Ba2La2O5 (space group P21/c), +0.75% biaxial strain in the (001) plane by HSE => calculated band gap 5.33 eV
Au1 Cu4 In1 (space group Cmmm, No. 65) by r2SCAN+rVV10 => formation energy -0.04 eV per atom
Ca3 Ge1 O5 (space group P-43m, No. 215), -1.5% (001) biaxial strain by SevenNet-l3i5+D3(BJ) (machine-learned potential) => energy relative to the unstrained cell 1.865 meV/atom, mean in-plane stress, positive in tension -1.412 GPa
Nb1 Ni2 (space group Fd-3m, No. 227), +1.6% (001) biaxial strain by GGA-PBEsol => density of states within about 0.2 eV of the Fermi level 1.675 states/eV per atom, energy relative to the unstrained cell 5.629 meV/atom, mean in-plane stress, positive in tension 4.798 GPa
C1 Sc2 (space group P-3m1, No. 164) by HISS => calculated band gap 0.00 eV
Al1 Ga1 O1 Sc6 (space group I-4m2, No. 119) by r²SCAN => volume 18.8 Å³ per atom
Cl6 K1 Sc2 (space group P-31m, No. 162) by DFT-LDA => density of states within about 0.2 eV of the Fermi level 1.013 states/eV per atom
B1 La1 Pd3 (space group Pm-3m, No. 221) by GGA-PBEsol => volume 16.4 Å³ per atom [observed: volume = 15.13 Å³/atom (diffraction)]
Ag2 Hg1 Pb1 S2 Te2 (space group C2, No. 5), uniaxial [010] strain of +2% by OFR2 => calculated band gap 0.00 eV
Cd3 S3 Te1 Zn1 (space group P3m1, No. 156), uniaxial [11-20] strain of -1% by N12 => volume 25.5 Å³ per atom
chalcopyrite AgInSe2 (space group I-42d, No. 122), uniaxial [001] strain of +1.6% by GGA-PBEsol => reflectance at 589 nm 32.18 %, refractive index at 589 nm 2.994, extinction coefficient at 589 nm 1.306, refractive index at 193 nm 1.680, extinction coefficient at 193 nm 1.943 [observed: unstrained AgInSe2 (chalcopyrite, I-42d): refractive index = 2.62 (at 10600 nm)]
F8 Tl1 V1 (space group Amm2, No. 38), uniaxial [001] strain of -1% by r²SCAN => volume 13.3 Å³ per atom
Al3 Nb1 O7 (space group Pnma, No. 62) by r²SCAN (remark: doubtful: the cell is unstable against strain in DFT) => bulk modulus 59 GPa
Al1 As2 In3 Sb2 (space group Amm2, No. 38) by PET-OMat-S (machine-learned potential) => formation energy -0.18 eV per atom
As1 C2 In1 V4 (space group P-6m2, No. 187) by HSE => calculated band gap 0.00 eV
Ga1 Ru4 Sc2 Tl1 (space group P4/mmm, No. 123) by PET-MAD-S 1.6 (machine-learned potential) => lowest optical phonon at the zone centre (negative if imaginary) 83.82 cm⁻¹
CH3F2NOS (space group P-1, No. 2) by PET-OMAD-S+D3(BJ) (machine-learned potential) => lowest optical phonon at the zone centre (negative if imaginary) 55.19 cm⁻¹
Bi1 Cu1 O2 (space group P6_3/mmc, No. 194) by MACE-MPA-0 (machine-learned potential) => shear modulus (Hill average) 21.91 GPa, Young's modulus (Hill average) 60.49 GPa, elastic constant C11 106.4 GPa, elastic constant C12 55.05 GPa, elastic constant C13 74.37 GPa, elastic constant C33 174.1 GPa
Hf4CdC2As (space group P-6m2) by r²SCAN => density 11.53 g/cm³, mean distance to the nearest neighbour 2.451 Å, lattice constant a 3.351 Å, lattice constant c 13.71 Å, mean distance from the Cd site to its 12 nearest neighbours 3.251 Å
Au2 Mg1 S2 Se1 Si1 Te1 (space group Cc, No. 9) by r²SCAN => volume 24.8 Å³ per atom
HfCuGa2 (space group Cmcm) by SevenNet-0 (machine-learned potential) => lowest optical phonon at the zone centre (negative if imaginary) 34.86 cm⁻¹
P3Cl14Br (space group I4/m), -3% uniaxial strain along [110], other dimensions held by GGA-PBEsol => mean electron effective mass 0.57 electron masses
Ni3 Pt1 S6 (space group R3, No. 146) by HSE03 => density of states within about 0.4 eV of the Fermi level 0.476 states/eV per atom
C6H4ClNO2 (space group P-1), at 1.5 GPa by PET-OMat-S+D3(BJ) (machine-learned potential) => volume 10.0 Å³ per atom [observed: C6H4ClNO2 (P-1) at ambient pressure: volume = 11.04 Å³/atom (90 K, diffraction)]